DFT results

According to DFT-PBE, PbFCl-type zirconium oxysulfide (+1.5% biaxial (001) strain at constant perpendicular cell length) has a mean distance to the nearest neighbour of 2.398 Å, a shortest distance from Zr to its first shell of neighbours of 2.218 Å and a longest distance from Zr to its first shell of neighbours of 2.218 Å.
According to GFN1-xTB (tight binding), Co3PtSi4 in R3 has a shear modulus (Hill average) of 50.49 GPa, a Young's modulus (Hill average) of 135.9 GPa, an elastic constant C11 of 223.3 GPa, an elastic constant C12 of 124.4 GPa, an elastic constant C13 of 110.8 GPa and an elastic constant C33 of 188.1 GPa.
According to GFN1-xTB (tight binding), WMoSe4 in P-6m2 (-1.6% biaxial strain in the (0001) plane) has a computed band gap of 1.14 eV. Experimentally, Mo0.5W0.5Se2 (monolayer, P63/mmc) has an optical gap of 1.65 eV (monolayer, 12 K, photoluminescence).
At the PET-OMat-S (machine-learned potential) level, tetragonal ordered Mg0.5Zn2.5Sb2 in P-42m, #111 shows a formation energy of 0.06 eV/atom.
At the SevenNet-0 (machine-learned potential) level, cubic Al1 Cu1 In1 in F-43m, #216 shows a longitudinal speed of sound in a polycrystal of 3.949 km/s, a transverse speed of sound in a polycrystal of 1.599 km/s and an elastic Debye temperature of 202.3 K.
At the DFT-PBE level, Heusler MnPd2Sb shows a net magnetic moment of 1.08 μB/atom. In experiments on it, the saturation moment per atom is 1.1 μB (L2_1 Heusler).
At the MACE-MPA-0 (machine-learned potential) level, trigonal Al1 As2 Ga2 N1 in P3m1, #156 shows a shear modulus (Hill average) of 33.16 GPa, a Young's modulus (Hill average) of 87.75 GPa, an elastic constant C11 of 116.1 GPa, an elastic constant C12 of 55.01 GPa, an elastic constant C13 of 59.71 GPa and an elastic constant C33 of 179.6 GPa.
At the PBE+D3(BJ) level, monoclinic Ni1 Sb1 Te4 in P2/m, #10 shows a lattice constant a of 5.258 Å, a lattice constant b of 3.994 Å, a lattice constant c of 7.406 Å, a density of 7.382 g/cm³, a mean distance to the nearest neighbour of 2.697 Å and a β of the conventional cell of 92.51 °.